crystal & symmetry & case & theory & remark & result & experiment \\
\hline
monoclinic AlCu2Ni & P2/m, No. 10 & - & DFT-PBE & - & calculated bandgap energy 0.00 eV & - \\
monoclinic vanadium(II) chloride & C2/m, No. 12 & -3% biaxial strain in the (001) plane, other dimensions held & DFT (LDA) & - & largest local magnetic moment (spin contribution) 2.780 μ_B & - \\
S2Se2SnZr & - & sheet, +3% biaxial strain in its plane & SCAN & - & IP 6.44 eV & - \\
orthorhombic FeNiPdPt & Pmmm, No. 47 & -3.6% biaxial strain in the (001) plane & MACE-MPA-0 (machine-learned potential) & - & E_strain 34.63 meV/atom; mean in-plane normal stress in the tension-positive convention -12.61 GPa & - \\
monoclinic GeO8Si2Zr & C2/m, No. 12 & +1.6% biaxial strain in the (001) plane & DFT-PBEsol & doubtful & me* 0.90 m0 & - \\
EuGe2-type calcium disilicide & - & - & DFT-PBEsol & - & lowest optical-branch frequency at the BZ center (negative for an imaginary mode) 186.9 cm-1 & - \\
SSeV & - & sheet, +0.5% biaxial strain in its plane & SevenNet-0 (machine-learned potential) & - & E_strain 0.213 meV/atom; average in-plane stress σ2D (+ tensile, − compressive) 0.216 N/m & - \\
monoclinic NiSi4Zr3 & Pm, No. 6 & - & DFT-PBE & - & formation energy per atom -0.64 eV per atom & - \\
TaNbN2 & P3m1 & - & PET-OMat-S (machine-learned potential) & - & lowest optical-branch frequency at the BZ center (negative for an imaginary mode) -46.21 cm-1 & - \\
calcite-type indium borate & - & - & HSE06@PBE & - & calculated smallest valence-to-conduction band gap at the same k-point 5.137 eV & - \\
rhombohedral BaNb2O11P2 & R-3m, No. 166 & - & PET-OMat-S+D3(BJ) (machine-learned potential) & - & V/N 15.0 Å^3/atom & - \\
tetragonal CaLaO4Sc & I4mm, No. 107 & - & DFT (LDA) & - & mh* (harmonic average over directions) 1.266 m0 & - \\
trigonal AlGaNSb & P3m1, No. 156 & - & r²SCAN+rVV10 & - & V/N 18.7 Å^3/atom & - \\
WMoN2 & P-3m1 & +3% biaxial strain in the (11-20) plane & DFT (r2SCAN) & - & εzz (z normal to the (11-20) plane) -2.080 % & - \\
monoclinic Nb2S8TiV & Cm, No. 8 & +3% biaxial strain in the (001) plane & DFT-PBEsol & - & length of lattice vector a 14.73 Å; cell parameter along the b axis 4.943 Å; c-axis lattice parameter 7.545 Å; density ρ 3.463 g cm⁻³; mean NN distance 2.331 Å; distance from titanium to the closest atom in its first coordination shell 2.269 Å & - \\
tetragonal GeMoPd & P4/nmm, No. 129 & - & DFT-PBE & - & density ρ 9.405 g cm⁻³; mean NN distance 2.609 Å; length of lattice vector a 3.798 Å; c-axis lattice parameter 6.732 Å; Mo-site bond length averaged over the 12 nearest neighbours 2.773 Å & - \\
monoclinic CdMgO6Zn4 & Cm, No. 8 & -0.8% uniaxial strain along [010] & DFT-PBE & - & mh* (harmonic average over directions) 0.496 m0; E_strain 0.250 meV/atom; σ (uniaxial, tension positive) -0.884 GPa & - \\
monoclinic Al5Mo3Ru3 & Cm, No. 8 & -1.2% biaxial strain in the (001) plane & DFT-PBEsol & - & calculated bandgap energy 0.00 eV & - \\
orthorhombic BaO6SrZr2 & Amm2, No. 38 & -1.5% biaxial strain in the (100) plane & rigid-ion Morse (force field) & - & V/N 14.2 Å^3/atom & - \\
trigonal Al2Au3Cu2Sn2 & P3m1, No. 156 & - & DFT-PBE & - & mean density of states in a window of roughly ±0.2 eV centred on EF 0.318 states/eV per atom & - \\
cubic BaHfMgO6Ti & F-43m, No. 216 & - & AM05 & - & formation energy per atom -2.97 eV per atom & - \\
SrGa2In2 & Imm2 & -2.4% biaxial strain in the (010) plane & DFT-PBE & - & V/N 25.5 Å^3/atom & - \\
orthorhombic Fe2MnPd4Pt5 & Pmm2, No. 25 & - & DFT-PBEsol & - & mean density of states in a window of roughly ±0.4 eV centred on EF 0.936 states/eV per atom; DOS spin polarization near EF -21.75 %; largest local magnetic moment (spin contribution) 3.720 μ_B & - \\
Sn2Pb5Si & P3m1 & - & PET-OMat-S (machine-learned potential) & - & formation energy per atom 0.30 eV per atom & - \\
zirconium nitride bromide & - & sheet & revPBE & - & electron affinity χ 4.53 eV & - \\
In3AlAs4 & P1 & Cm order with 42% unlike pairs & HSE06@PBE & - & calculated bandgap energy 0.76 eV & - \\
orthorhombic Mo2NbS8W & Pmm2, No. 25 & -3% uniaxial strain along [010], other dimensions held & GFN1-xTB (tight binding) & - & mean density of states in a window of roughly ±0.4 eV centred on EF 0.321 states/eV per atom; E_strain 5.079 meV/atom; σ (uniaxial, tension positive) -3.411 GPa & - \\
monoclinic Ag4CoNi3O8 & C2/m, No. 12 & - & PBE+U & - & length of lattice vector a 10.42 Å; cell parameter along the b axis 6.535 Å; c-axis lattice parameter 6.303 Å; interaxial angle β in the conventional cell 125.0 degrees & - \\
rhombohedral cesium cadmium chloride & R-3m, No. 166 & - & DFT-PBEsol & - & density ρ 3.975 g cm⁻³; mean NN distance 2.821 Å; length of lattice vector a 7.338 Å; c-axis lattice parameter 28.36 Å; Cd-site bond length averaged over the 6 nearest neighbours 2.615 Å & CsCdCl3 (P63/mmc): density 3.96 g/cm³ (single crystal, measured density) \\
antiperovskite InNSc3 & - & - & DFT-PBEsol & - & V/N 17.3 Å^3/atom & volume 17.60 Å³/atom (diffraction) \\
hexagonal MoSb & P63/mmc, No. 194 & - & DFT (r2SCAN) & - & V/N 21.4 Å^3/atom & - \\
monoclinic Cd6Se5Te & Cm, No. 8 & - & MACE-MPA-0 (machine-learned potential) & - & Voigt–Reuss–Hill shear modulus 13.22 GPa; E_Hill 35.56 GPa; ν_VRH 0.345; longitudinal sound velocity vl (polycrystalline) 3.250 km/s; polycrystalline transverse sound velocity 1.581 km/s; θD from elastic constants 167.8 K & - \\